Simulation summary

La27Ir17Zn (space group P1) / r²SCAN / ΔEf -0.71 eV per atom
eta-Ta2N3, (1 0 1)-oriented surface / GGA-PBEsol / vacuum work function 5.19 eV
W3TeO12 (space group #1) / r2SCAN+rVV10 / cell volume per atom 12.2 Å³ per atom
Hg3BeS4 (space group I-42m) / the study of doping limits (r2SCAN, against HSE06's band edges) / n-type pinning energy below the CBM -0.31 eV / p-type doping limit relative to the valence band maximum 0.17 eV
Ba2SiSe2S2 (space group #11) / an estimate of Ce³⁺'s light (r2SCAN+U ΔSCF and a learned potential's force constants) / estimated ΔE_Stokes(Ce³⁺) 0.09 eV / predicted full width at half maximum of each of the two Ce³⁺ emission sub-bands at 300 K 118 meV
HfNiBi (space group #216) / r²SCAN / cell volume per atom 20.0 Å³ per atom
Nb2Sn (space group #136), (1 1 0)-oriented surface / r²SCAN / surface energy 1.34 J/m^2
WRu3 (space group #194), single arsenic impurity atom / r²SCAN / solution energy of As -0.26 eV / enthalpy of solution of As at saturation 0.38 eV / As impurity relaxation volume Ω_rel 1.2 Å^3
CeIn3 (space group #221), (1 1 0)-oriented surface / r²SCAN / vacuum work function 3.76 eV
AuSc7In8F48 (space group #148) / r²SCAN / ΔEf -3.32 eV per atom
Ag2PdF4 (space group I4/mmm) / HSE / calculated Eg^dir 3.64 eV
Mo4N3 (space group #139), (1 1 2)-oriented surface / r²SCAN (remark: perhaps lowered by a distortion) / surface energy 1.25 J/m^2
BaPt2S3 (space group P41212), face: (0 0 1) / a search for surface states (r2SCAN) / calculated combined extension of occupied and unoccupied surface states into the gap 1.25 eV
ScO2 (space group C2/m) / r²SCAN / ΔEf -3.14 eV per atom
columbite MgNb2O6 / evGW0 / calculated VBM–CBM gap 5.86 eV; vs experimental value: optical gap = 4.2 eV (single crystal, 15 K, optical absorption edge)
1T-PtTe2 / rev-vdW-DF2 / ΔEf -0.38 eV per atom; vs experimental value: formation enthalpy = -14 kcal/mol (298 K)
Mn3CoB4 (space group #6), (0 1 2)-oriented surface / PET-MAD, on structures that it relaxed and DFT didn't (remark: on the MnB side of (012), next to B and Mn) / MLIP energy of adjacent coadsorbed H2O fragments (MLIP-relaxed structures) -1.13 eV
Ta3V7Si6 (space group #8) / r²SCAN / ΔEf -0.61 eV per atom
ordered Zr0.5Ti0.5 (space group #51) / r²SCAN / cell volume per atom 20.4 Å³ per atom
Ba2Zn(PO4)2 (space group #12) / r²SCAN / ρ_calc 4.18 g/cm³ / formation energy with respect to competing phases 37 meV/atom / cohesive energy per atom 5.49 eV per atom
Fe3Co4Ge2 (space group #164) / r²SCAN / ΔEf -0.16 eV per atom
Ta2NiS6 (space group C2/m) / r2SCAN+rVV10 / E_exf per unit area 21.5 meV/Å² / exfoliation energy per unit area without the van der Waals term 4.06 meV/Å²
Tm4Ge3Si (space group Pmm2) / r²SCAN / ρ_calc 9.01 g/cm³ / formation energy with respect to competing phases 6 meV/atom / DOS at the Fermi level 0.40 per eV per atom
Cd2Al2O5 (space group #160) / an optimally tuned hybrid with spin-orbit coupling / calculated VBM–CBM gap 2.74 eV